First-principles data

According to DFT (r2SCAN), EuSnSeTe [R-3m] has a C13 of 34.11 GPa, a C33 of 66.11 GPa, a C44 of 38.73 GPa, a maximum local spin moment of 6.899 Bohr magnetons, a ν_H of 0.262 and a polycrystalline longitudinal sound velocity of 3.506 km s⁻¹.

At the DFT (LDA) level, hexagonal Sc2SbS [No. 187] shows a C13 of 73.59 GPa, a C33 of 179.9 GPa, a C44 of 76.85 GPa, a ν_H of 0.255, a polycrystalline longitudinal sound velocity of 5.668 km s⁻¹ and a v_t (polycrystal) of 3.250 km s⁻¹.

According to DFT (PBEsol), TiSiC2 [P-4m2] has a C13 of 138.2 GPa, a C33 of 300.5 GPa, a C44 of 47.23 GPa, a ν_H of 0.363, a polycrystalline longitudinal sound velocity of 8.628 km s⁻¹ and a v_t (polycrystal) of 4.006 km s⁻¹.

At the HISS level, tetragonal Mo-Rh-Zn compound MoRh2Zn [No. 123] shows a C13 of 188.9 GPa, a C33 of 324.4 GPa, a C44 of 154.0 GPa, a ν_H of 0.285, a polycrystalline longitudinal sound velocity of 6.098 km s⁻¹ and a v_t (polycrystal) of 3.344 km s⁻¹.

At the WC level, tetragonal cesium sodium mercury sulfide (CsNaHgS2) [No. 119] shows a C13 of 12.99 GPa, a C33 of 32.62 GPa, a C44 of 8.60 GPa, a ν_H of 0.271, a polycrystalline longitudinal sound velocity of 2.808 km s⁻¹ and a v_t (polycrystal) of 1.574 km s⁻¹.

According to DFT (PBEsol), CaSiN2 [I-42d] has a C13 of 109.4 GPa, a C33 of 133.4 GPa, a C44 of 110.4 GPa, a ν_H of 0.270, a polycrystalline longitudinal sound velocity of 8.561 km s⁻¹ and a v_t (polycrystal) of 4.809 km s⁻¹.

According to DFT (PBEsol), rhombohedral lutetium scandium indium nitride (LuScIn2N4) [No. 166] has a C13 of 99.49 GPa, a C33 of 341.4 GPa, a C44 of 81.02 GPa, a ν_H of 0.269, a polycrystalline longitudinal sound velocity of 6.204 km s⁻¹ and a v_t (polycrystal) of 3.489 km s⁻¹.

According to DFT (r2SCAN), trigonal scandium gallium aluminum nitride (Sc3GaAl2N6) [No. 164] has a C13 of 95.18 GPa, a C33 of 510.6 GPa, a C44 of 125.8 GPa, a ν_H of 0.243, a polycrystalline longitudinal sound velocity of 9.507 km s⁻¹ and a v_t (polycrystal) of 5.541 km s⁻¹.

At the hybrid DFT (HSE06) level, tetragonal Ta-Rh compound TaRh [No. 123] shows a C13 of 188.9 GPa, a C33 of 447.4 GPa, a C44 of 115.2 GPa, a ν_H of 0.345, a polycrystalline longitudinal sound velocity of 5.027 km s⁻¹ and a v_t (polycrystal) of 2.448 km s⁻¹.

At the DFT (PBEsol) level, trigonal cadmium mercury magnesium sulfide (CdHgMg4S6) [No. 156] shows a C13 of 43.68 GPa, a C33 of 82.17 GPa, a C44 of 16.08 GPa, a ν_H of 0.366, a polycrystalline longitudinal sound velocity of 4.767 km s⁻¹ and a v_t (polycrystal) of 2.188 km s⁻¹.

At the N12 level, tetragonal potassium gallium hydride (K2GaH5) [No. 123] shows a C13 of 10.83 GPa, a C33 of 64.88 GPa, a C44 of 16.05 GPa, a ν_H of 0.206, a polycrystalline longitudinal sound velocity of 4.561 km s⁻¹ and a v_t (polycrystal) of 2.775 km s⁻¹.

Measurements on TiAl3 (I4/mmm) find a C13 of 45.5 GPa (tetragonal, single crystal), a C33 of 217.5 GPa (tetragonal, single crystal), a C44 of 92 GPa (tetragonal, single crystal) and a Poisson's ratio of 0.16 (single crystal). At the DFT (PBEsol) level, D022 TiAl3 [No. 139] shows a C13 of 48.95 GPa, a C33 of 227.2 GPa, a C44 of 98.11 GPa, a ν_H of 0.176, a polycrystalline longitudinal sound velocity of 8.263 km s⁻¹ and a v_t (polycrystal) of 5.179 km s⁻¹.

According to DFT (r2SCAN), tetragonal B4P2AsSb [No. 115] has a C13 of 68.33 GPa, a C33 of 296.0 GPa, a C44 of 151.5 GPa, a ν_H of 0.142, a calculated Vickers hardness (empirical relation) of 20.34 GPa and a polycrystalline longitudinal sound velocity of 8.375 km s⁻¹.

At the DFT (PBEsol) level, trigonal lithium scandium telluride (LiScTe2) [No. 164] shows a C13 of 18.71 GPa, a C33 of 62.81 GPa, a C44 of 28.04 GPa, a ν_H of 0.215, a polycrystalline longitudinal sound velocity of 3.811 km s⁻¹ and a v_t (polycrystal) of 2.296 km s⁻¹.

According to DFT (PBEsol), tetragonal beryllium zinc tin nitride (BeZnSn2N4) [No. 82] has a C13 of 124.4 GPa, a C33 of 235.3 GPa, a C44 of 113.6 GPa, a ν_H of 0.283, a polycrystalline longitudinal sound velocity of 6.444 km s⁻¹ and a v_t (polycrystal) of 3.542 km s⁻¹.

According to DFT (PBEsol), rhombohedral yttrium scandium indium nitride (YSc2In2N5) [No. 166] has a C13 of 99.83 GPa, a C33 of 347.4 GPa, a C44 of 86.27 GPa, a ν_H of 0.263, a polycrystalline longitudinal sound velocity of 7.175 km s⁻¹ and a v_t (polycrystal) of 4.069 km s⁻¹.

At the DFT (PBEsol) level, rhombohedral Ga3BP4 [No. 160] shows a C13 of 47.01 GPa, a C33 of 220.5 GPa, a C44 of 55.01 GPa, a ν_H of 0.241, a calculated Vickers hardness (empirical relation) of 9.086 GPa and a polycrystalline longitudinal sound velocity of 6.651 km s⁻¹.

At the DFT (r2SCAN) level, tetragonal ordered Sn0.25Ge0.5Si0.25Se2 [No. 81] shows a C13 of 19.87 GPa, a C33 of 36.35 GPa, a C44 of 21.43 GPa, a ν_H of 0.233, a polycrystalline longitudinal sound velocity of 2.852 km s⁻¹ and a v_t (polycrystal) of 1.683 km s⁻¹.

According to DFT (PBEsol), tetragonal Mn-Ni-Al compound MnNi2Al3 [No. 123] has a C13 of 142.4 GPa, a C33 of 182.5 GPa, a C44 of 133.7 GPa, a maximum local spin moment of 2.093 Bohr magnetons, a ν_H of 0.287 and a polycrystalline longitudinal sound velocity of 6.792 km s⁻¹.

At the hybrid DFT (HSE06) level, MoPtCu [P-6m2] shows a C13 of 106.9 GPa, a C33 of 596.5 GPa, a C44 of 64.68 GPa, a ν_H of 0.318, a polycrystalline longitudinal sound velocity of 5.319 km s⁻¹ and a v_t (polycrystal) of 2.749 km s⁻¹.

At the DFT (PBEsol) level, MgHgZn3Te5 [R3m] shows a C13 of 28.51 GPa, a C33 of 81.39 GPa, a C44 of 15.24 GPa, a ν_H of 0.322, a polycrystalline longitudinal sound velocity of 3.436 km s⁻¹ and a v_t (polycrystal) of 1.760 km s⁻¹.

At the DFT (PBEsol) level, tetragonal Cs2SiCl5Br [No. 107] shows a C13 of 7.83 GPa, a C33 of 16.17 GPa, a C44 of 7.06 GPa, a ν_H of 0.269, a polycrystalline longitudinal sound velocity of 2.389 km s⁻¹ and a v_t (polycrystal) of 1.343 km s⁻¹.

At the HISS level, tetragonal Ca-Fe-Al compound CaFe2Al3 [No. 123] shows a C13 of 39.65 GPa, a C33 of 130.6 GPa, a C44 of 61.39 GPa, a maximum local spin moment of 2.843 Bohr magnetons, a ν_H of 0.198 and a polycrystalline longitudinal sound velocity of 6.172 km s⁻¹.

According to HSE06+D3(BJ), rhombohedral LaH2I [No. 166] has a C13 of 10.83 GPa, a C33 of 55.52 GPa, a C44 of 14.11 GPa and a ν_H of 0.232.